HISS run on FePtNi14 (space group Amm2, orthorhombic), under biaxial strain of -0.75% in the (100) plane finished: density of states within about 0.4 eV of the Fermi level = 0.216 states/eV per atom, spin polarisation near the Fermi level = -2.68 %, largest spin moment on one atom = 3.367 μB
SevenNet-l3i5 (machine-learned potential) run on TaCoAl (space group P-62m) finished: volume = 14 Å³/atom
hybrid DFT (HSE06) run on Cu7Sn3 (space group C2/m, monoclinic), uniaxially strained by -1.5% along [001] finished: density of states within about 0.2 eV of the Fermi level = 0.250 states/eV per atom
DFT (PBEsol) run on rock-salt RbH finished: lattice constant a = 5.927 Å, density = 2.759 g/cm³, mean distance to the nearest neighbour = 2.963 Å; vs experiment: a = 6.037 Å (X-ray diffraction), density 2.59 g/cm³ (rock-salt)
PET-OMat-S (machine-learned potential) run on T′-La2CuO4, +3.6% shear deformation between [001] and [110] finished: energy relative to the unstrained cell = 2.262 meV/atom, shear stress = 1.364 GPa
DFT (PBEsol) run on InHgGaF6 (space group P312, trigonal) finished: formation energy = -2.0 eV/atom
hybrid DFT (HSE06) run on CaAgSb (space group Pnma, orthorhombic), under biaxial strain of +0.5% in the (001) plane finished: onset of strong absorption (10 per μm) = 1.843 eV, reflectance at 589 nm = 40.35 %, refractive index at 589 nm = 4.330, extinction coefficient at 589 nm = 0.790, refractive index at 193 nm = 1.166, extinction coefficient at 193 nm = 1.751
DFT (PBEsol) run on CrSi (space group P2_1/c, monoclinic), uniaxially strained by -3% along [100] finished: volume = 11 Å³/atom; vs experiment: unstrained CrSi (P213): volume 12.33 Å³/atom (diffraction)
DFT (r2SCAN) run on Rb2PbI4 (space group C2/m, monoclinic) finished: formation energy = -1.5 eV/atom
v2-sregTM run on C10H6P4O4 (space group Fmmm, orthorhombic) finished: hole mass (harmonic mean over directions) = 0.225 m_e
GFN1-xTB (tight binding) run on Bi3SbSeTe5 (space group Pm), -0.5% biaxial strain in the (001) plane finished: energy relative to the unstrained cell = 0.293 meV/atom, mean in-plane stress, positive in tension = -0.312 GPa
DFT (r2SCAN) run on Ta2Nb2SiC2 (space group R3m), R3m order with 14% unlike pairs finished: volume = 14 Å³/atom
SevenNet-0 (machine-learned potential) run on CdIrF6 (space group R-3), on the lattice of HgIrF6 finished: bulk modulus = 12 GPa
vdW-DF2 run on MoF6 (space group Im-3m, cubic), under 6 GPa pressure finished: volume = 15 Å³/atom; vs experiment: MoF6 (Pnma) at ambient pressure: volume 14.21 Å³/atom (diffraction)
DFT (r2SCAN) run on Ti3TaZn2C2 (space group P3m1, trigonal) finished: elastic constant C33 = 234.1 GPa, elastic constant C44 = 63.77 GPa, Poisson's ratio (Hill average) = 0.251, longitudinal speed of sound in a polycrystal = 6.004 km/s, transverse speed of sound in a polycrystal = 3.460 km/s, elastic Debye temperature = 476.5 K
DFT (PBEsol) run on TaMnIr2 (space group Pmmm, orthorhombic), under biaxial strain of +0.75% in the (001) plane (remark: not the ground state) finished: net magnetic moment = 0.0 μB/atom
DFT (PBEsol) run on LiAg2Cl3 (space group Cmmm, orthorhombic) (remark: doubtful: it relaxed to a cell whose proportions differ from the given one's by over 8%) finished: mean electronic relative permittivity = 4.634, onset of strong absorption (10 per μm) = 3.481 eV, reflectance at 589 nm = 15.80 %, refractive index at 589 nm = 2.320, extinction coefficient at 589 nm = 0.000, refractive index at 193 nm = 1.980
hybrid DFT (HSE06) run on NpSi3 (space group P4/mmm, tetragonal) finished: net magnetic moment = 0.0 μB/atom
DFT (r2SCAN) run on CoPd5 (space group R32, rhombohedral), under biaxial strain of -3% in the (0001) plane (remark: doubtful: the cells may be in different spin or electronic states, so their differences needn't come from the stated change) finished: net magnetic moment = 0.6 μB/atom
rMS-RPBEl run on Ru2NiPtSi2 (space group P4/mmm, tetragonal) finished: density of states within about 0.2 eV of the Fermi level = 0.787 states/eV per atom
PBEsol+D3(BJ) run on Rb2ZnCdAs2 (space group P-4m2) (remark: doubtful: it includes the strain energy of another functional's geometry) finished: formation energy = -0.4 eV/atom
hybrid DFT (HSE06) run on Cs2PdHgBr6 (space group I4/mmm), -2% uniaxial strain along [100] finished: computed band gap = 2.5 eV
PBE+U run on EuHgGe (space group Imm2, orthorhombic) finished: largest spin moment on one atom = 6.760 μB
PET-MAD-S 1.6+D3(BJ) (machine-learned potential) run on C7Cl5N (space group Pc, monoclinic) finished: volume = 18 Å³/atom
PET-OMat-S (machine-learned potential) run on SrCaPd2Al4Si2 (space group C2, monoclinic), under biaxial strain of -2.4% in the (100) plane finished: energy relative to the unstrained cell = 10.66 meV/atom, mean in-plane stress, positive in tension = -3.710 GPa
PET-OMat-S (machine-learned potential) run on BaWN3 (space group C2/m, monoclinic) finished: formation energy = -0.7 eV/atom
MACE-MPA-0 (machine-learned potential) run on TiNbRu2Co2 (space group Imm2, orthorhombic), under biaxial strain of +0.75% in the (010) plane finished: volume = 14 Å³/atom
hybrid DFT (HSE06) run on Fe3Co6Ni2Pd4 (space group Cm, monoclinic), Cm ordered phase, 67% dissimilar pairs (remark: doubtful: the cells may be in different spin or electronic states, so their differences needn't come from the stated change) finished: density of states within about 0.4 eV of the Fermi level = 0.347 states/eV per atom, spin polarisation near the Fermi level = -39.53 %
DFT (r2SCAN) run on Ti2Cu3 (space group I4/mmm, tetragonal), under biaxial strain of -0.5% in the (001) plane (remark: doubtful) finished: volume = 14 Å³/atom; vs experiment: unstrained Ti2Cu3 (I4/mmm): volume 13.77 Å³/atom (diffraction)
hybrid DFT (HSE06) run on Li2HgBr4 (space group Ama2) finished: computed band gap = 3.0 eV
DFT (r2SCAN) run on SrMg2Ti2O7 (space group Cm, monoclinic), Cm ordered phase, 50% dissimilar pairs (remark: doubtful) finished: mean electron effective mass = 1.23 m_e
vdW-DF-cx run on In4SiC4 (space group P6_3mc, hexagonal) finished: computed band gap = 0.0 eV